First-principles data

Compound	Space group	System	Theory	Remark	Result	experiment
HgZn2Te3	C2221	-	DD-RSH-CAM	-	calculated band gap 1.52 eV	-
HfTi3C2N2	Pmmm	-	DFT (PBEsol)	-	average DOS within approximately ±0.2 eV of the Fermi level 0.284 states/eV per atom; Hill shear modulus 202.2 GPa; E_VRH 486.4 GPa; ν_H 0.203; longitudinal wave speed c_L in a polycrystal 8.448 km s⁻¹; transverse elastic wave velocity in the polycrystal 5.158 km s⁻¹	-
Ga-III	I4/mmm	-	r2SCAN+SOC	-	bulk resistivity × MFP, basal plane 5.715 10⁻¹⁶ Ω m²; ρλ product along [001] 4.982 10⁻¹⁶ Ω m²	-
Ga2B2As3Sb	Cm	-	DFT (PBEsol)	-	mean atomic volume 18.9 Å³/atom	-
wurtzite MgTe	P63mc	at 2 GPa	DFT (PBEsol)	-	mean atomic volume 31.8 Å³/atom	MgTe (P63mc) at ambient pressure: volume 32.42 Å³/atom (diffraction)
MgTi5	P-6m2	-	HSE03	-	average DOS within approximately ±0.2 eV of the Fermi level 0.614 states/eV per atom	-
CdHg3Tl4Cl4	I-42m	-	hybrid DFT (HSE06)	-	formation energy per atom -0.65 eV/atom	-
InBNP	P3m1	10 GPa	PBEsol0	-	calculated band gap 1.57 eV	-
discandium carbide	P-3m1	-0.5% biaxial strain parallel to (0001)	DFT (r2SCAN)	-	average DOS within approximately ±0.2 eV of the Fermi level 0.760 states/eV per atom; avg. Fermi velocity v_F 2.218 10⁵ m/s; E(ε) − E(0) 0.689 meV atom⁻¹; half-trace of the in-plane stress tensor (compression negative) -1.286 GPa	-
YZnPO	R-3m	[1-100], [11-20] shear strain component = +6.75%	DFT-LDA	-	E(ε) − E(0) 14.13 meV atom⁻¹; shear stress τ 4.269 GPa	-
Sc2S2Se	R-3m	-	rVV10	-	bulk modulus 40 GPa	-
Cs5AuO2S	P4/mmm	-	hybrid DFT (HSE06)	-	formation energy per atom -0.98 eV/atom	-
Ba2MgPd	R3m	-	DFT (PBEsol)	-	formation energy per atom -0.32 eV/atom	-
As2S3	Pmn21	on the lattice of P2S3	r2SCAN0	-	calculated band gap 2.58 eV	unstrained As2S3 (amorphous): optical gap 2.28 eV (300 K, photon energy where absorption coefficient is 100 cm-1, optical absorption)
CsSrTlI6	P312	-	DFT (PBEsol)	without LO-TO splitting	top zone-centre optical mode 132 cm⁻¹	-
MgZnS2	P3m1	-	DFT (PBEsol)	-	calculated smallest direct gap 2.394 eV	-
Ba2GaVO6	Fm-3m	on the lattice of Ba2GaTaO6	DFT (r2SCAN)	-	calculated band gap 1.66 eV	-
SrGe5Te6	C2/m	-	SCAN+rVV10	doubtful: it includes the strain energy of another functional's geometry	formation energy per atom -0.28 eV/atom	-
Ti2CoS3	P6322	-	DFT (PBEsol)	not the ground state	mean atomic volume 14.1 Å³/atom	-
Sc8Zr2ZnHg	I4/mmm	-	DFT (PBEsol)	-	formation energy per atom -0.13 eV/atom	-
BaSr2SnN	P4/mmm	-	DFT (PBEsol)	-	bulk modulus 41 GPa	-
HfZrCN	Pmma	-	DFT (r2SCAN)	-	resistivity ρ at 300 K 40.3 micro-ohm cm	-
Ca2MgPAs	Cmc21	-	DFT (r2SCAN)	-	calculated band gap 1.69 eV	-
WTi2C2Si	P63/mmc	-	SCAN+rVV10	-	calculated band gap 0.00 eV	-
Ba4PbTeSe4	I4/m	-	MS0	doubtful: it includes the strain energy of another functional's geometry	formation energy per atom -1.85 eV/atom	-
Sr4SbPBr2	I-4m2	at 1 GPa	DD-PBE0	-	calculated band gap 1.94 eV	-
MgCdZnO3	P-3m1	ε_[0001] = -3%, uniaxial	DFT (PBEsol)	-	calculated smallest direct gap 1.198 eV	-
Al3As2Sb	P3m1	-1% biaxial strain parallel to (0001)	DFT (r2SCAN)	without LO-TO splitting	top zone-centre optical mode 381 cm⁻¹	-
YNi3Zn2	P6/mmm	-	DFT (PBEsol)	-	average DOS within approximately ±0.2 eV of the Fermi level 0.484 states/eV per atom; Hill shear modulus 70.95 GPa; E_VRH 181.8 GPa; second-order elastic constant C11 220.8 GPa; second-order elastic constant C12 84.48 GPa; second-order elastic constant C13 92.64 GPa	-
In2AlGaSe6	P1	-	DFT (PBEsol)	-	mean atomic volume 26.5 Å³/atom	-
Ga2Al2P3N	R3m	-	DFT (PBEsol)	doubtful: the gap is so narrow that the bands may be inverted	m_h* (harmonic average over directions) 0.237 m₀	-
CsTlIn2Cl4	P2/m	-	DFT (r2SCAN)	-	lowest zone-center optical phonon frequency (negative if imaginary) -73.65 cm⁻¹; average ε_∞ 3.770; n_avg (long-wavelength limit, mean over directions) 1.942	-